{"compound": "tetragonal Sc5CoAg4", "space_group": "P4/mmm", "method": "PBEsol", "calculated band gap [eV]": 0.0}
{"compound": "orthorhombic TiFeSi", "space_group": "Pnma", "experiment": "TiFeSi (ordered Fe2P-type superstructure, orthorhombic, Ima2): density = 5.51 g/cm³ (X-ray density)", "method": "PBEsol", "lattice constant a [Å]": 5.962, "lattice constant b [Å]": 3.864, "lattice constant c [Å]": 6.642, "density [g/cm³]": 5.722, "mean distance to the nearest neighbour [Å]": 2.353, "shortest distance between two atoms [Å]": 2.263}
{"compound": "trigonal TaNiGa", "space_group": "P31m", "method": "r2SCAN+SOC", "density of states within about 0.4 eV of the Fermi level [states/eV per atom]": 0.518}
{"compound": "Sc3Ga2N5", "system": "slab model of the (001) surface, ~8 Å thick ({110} of the parent cubic lattice)", "method": "HSE06", "ionization energy [eV]": 3.3}
{"compound": "NiAs-type SnCu", "system": "arsenic replacing copper, substitution level 1/16", "method": "r2SCAN", "substitution energy [eV]": 0.9}
{"compound": "tetragonal Mg6AuGa", "space_group": "I4/mmm", "method": "HSE06", "calculated band gap [eV]": 0.0}
{"compound": "Y2Ni2AlGa3", "space_group": "Cm", "method": "PBEsol", "density of states within about 0.4 eV of the Fermi level [states/eV per atom]": 0.446, "shear modulus (Hill average) [GPa]": 55.66, "Young's modulus (Hill average) [GPa]": 141.1, "highest zone-centre vibration of the computed cell [cm⁻¹]": 333.2, "energy of mixing from YNiGa2 and YNiAl2 in the Cmcm structure [meV/atom]": -1.032, "Poisson's ratio (Hill average)": 0.267}
{"compound": "rhombohedral InMn2GaO6", "space_group": "R3", "system": "lead replacing gallium, substitution level 1/4", "method": "HSE06", "calculated gap between filled and empty levels [eV]": 0.000, "net spin moment of the cell [μB]": 31, "largest spin moment on one atom [μB]": 4.152}
{"compound": "hexagonal La6IrSn2(10-10) surface", "space_group": "P-62m", "system": "7.3 Å slab", "method": "r2SCAN", "calculated band gap [eV]": 0.0}
{"compound": "monoclinic Pt3SeS5", "space_group": "Cm", "method": "N12-SX", "calculated band gap [eV]": 1.5}
{"compound": "monoclinic La3PS2", "space_group": "C2/m", "method": "PET-MAD-S 1.6 (machine-learned potential)", "formation energy [eV/atom]": -2.3}
{"compound": "hexagonal Rb2Ag2SeTe", "space_group": "P-6m2", "system": "copper replacing silver (next to 3 Te), substitution level 1/8", "method": "TM", "remark": "doubtful: it includes the strain energy of another functional's geometry", "substitution energy [eV]": 0.1}
{"compound": "In3GaAl2AsP5", "space_group": "Cm", "method": "SCAN+rVV10", "mean electron effective mass [m_e]": 0.14}
{"compound": "hexagonal Sr6RhSb2(10-10) surface", "space_group": "P-62m", "system": "7.5 Å slab", "method": "PBEsol", "density of states within about 0.2 eV of the Fermi level [states/eV per atom]": 0.556}
{"compound": "zincblende ZnS", "system": "rhodium replacing zinc, Rh doping level: 12.5%", "method": "TM", "net spin moment of the cell [μB]": 2.996, "largest spin moment on one atom [μB]": 1.729}
{"compound": "MgGeSn2O6", "space_group": "R3", "system": "Ga substituting for Sn (site 2 of 2), 1 in 8", "method": "TPSS", "net spin moment of the cell [μB]": 1, "largest spin moment on one atom [μB]": 0.294}
{"compound": "orthorhombic-II HfO2", "experiment": "HfO2 (monoclinic, P21/c): band gap = 5.8 eV", "method": "HISS+SOC", "calculated band gap [eV]": 5.8}
{"compound": "rhombohedral Li2PbF6", "space_group": "R3", "system": "nickel replacing lithium (site 1 of 2), substitution level 1/8", "method": "MS1", "remark": "doubtful: the moment doesn't fit the electron count, so bands are partly filled on this k-mesh", "net spin moment of the cell [μB]": 1.553, "largest spin moment on one atom [μB]": 1.745}
{"compound": "orthorhombic Pt3In2Sb(010) surface", "space_group": "Cmcm", "system": "10.6 Å slab", "method": "HSE06", "remark": "doubtful", "density of states within about 0.2 eV of the Fermi level [states/eV per atom]": 0.403}
{"compound": "monoclinic Mg3WO6(010) surface", "space_group": "P21/c", "system": "10.6 Å slab", "method": "N12-SX", "ionization energy [eV]": 6.7}
{"compound": "orthorhombic AgCNS", "space_group": "Pnnm", "experiment": "AgCNS (C2/c): band gap = 3.4 eV (powder, nanostructure, diffuse reflectance)", "method": "HSE06", "calculated widest gap near the Fermi level [eV]": 3.415, "calculated gap between filled and empty levels [eV]": 3.415}
{"compound": "trigonal Ba3Pb2Nb4O15", "space_group": "P3m1", "method": "r2SCANh", "calculated band gap [eV]": 4.0}
{"compound": "trigonal Sc6RuP2", "space_group": "P31m", "system": "neutral hydrogen interstitial, supercell of 27 atoms", "method": "r2SCAN+D3(BJ)-ATM", "density of states within about 0.4 eV of the Fermi level [states/eV per atom]": 0.835}
{"compound": "monoclinic Sr2InReO6(010) surface", "space_group": "P21/c", "system": "11.5 Å slab", "method": "r2SCAN", "remark": "doubtful: two programs disagree under PBEsol", "net magnetic moment [μB/atom]": 0.2}
{"compound": "rhombohedral MgZn6Se7", "space_group": "R3m", "system": "neutral hydrogen interstitial, supercell of 42 atoms", "method": "HSE06", "calculated gap between filled and empty levels [eV]": 0.000}
{"compound": "monoclinic Ba2Pt8As", "space_group": "Cm", "method": "HSE03", "density of states within about 0.4 eV of the Fermi level [states/eV per atom]": 0.399}
{"compound": "rhombohedral Na2CaPbCl6", "space_group": "R3", "system": "sulfur replacing chlorine (site 2 of 2), substitution level 1/18", "method": "PBEsol", "substitution energy [eV]": 3.1}
{"compound": "orthorhombic TiVO4(010) surface", "space_group": "Imm2", "system": "9.4 Å slab", "method": "HSEsol", "electron affinity [eV]": 4.3}
{"compound": "orthorhombic YPd2Cu", "space_group": "Fmmm", "method": "PBEsol", "volume [Å³/atom]": 16}
{"compound": "tetragonal Cu2MoSe4", "space_group": "I-42m", "method": "r2SCAN+rVV10", "mean electron effective mass [m_e]": 1.21}
{"compound": "AlN", "space_group": "Fm-3m", "system": "Mn substituting for Al, 1 in 16", "method": "HSE06", "calculated gap between filled and empty levels [eV]": 1.595, "net spin moment of the cell [μB]": 2, "largest spin moment on one atom [μB]": 1.969}
{"compound": "hexagonal La6Pt4CuAuIn6", "space_group": "P-62m", "method": "HSE06", "formation energy [eV/atom]": -1.0}